{"compound": "B1 InN", "method": "DFT (PBEsol)", "volume [Å³ per atom]": 12.5, "measured": "InN (P63mc): volume 15.39 Å³/atom (diffraction)"}
{"compound": "CoB", "space_group": "Pnma, #62", "system": "(001) biaxial strain, ε = -1.5%", "method": "DFT (PBEsol)", "volume [Å³ per atom]": 7.4, "measured": "unstrained CoB (Pnma): volume 7.86 Å³/atom (diffraction)"}
{"compound": "BaNiSTe", "space_group": "Pmm2", "system": "at 4 GPa", "method": "DFT (PBEsol)", "volume [Å³ per atom]": 23.1}
{"compound": "PbAl2ZrO6", "space_group": "P4/mmm, #123", "system": "P = 8 GPa", "method": "DFT (PBE)", "volume [Å³ per atom]": 10.1}
{"compound": "ordered Ge0.125Si0.875", "space_group": "P-43m, #215", "system": "(001) biaxial strain, ε = -2.4%", "method": "Tersoff (force field)", "volume [Å³ per atom]": 19.8}
{"compound": "Fe3Co3Pd2Ni4", "space_group": "Cm, #8", "system": "uniaxially strained by +2.4% along [100]", "method": "DFT (PBEsol)", "volume [Å³ per atom]": 11.5}
{"compound": "Cu6SbAsSe8", "space_group": "Amm2, #38", "system": "(001) biaxial strain, ε = +1.5%", "method": "optB88-vdW", "volume [Å³ per atom]": 23.7}
{"compound": "Mg3Be3Zn2S8", "space_group": "C2/m", "system": "at 8 GPa", "method": "MACE-MPA-0 (machine-learned potential)", "volume [Å³ per atom]": 14.5}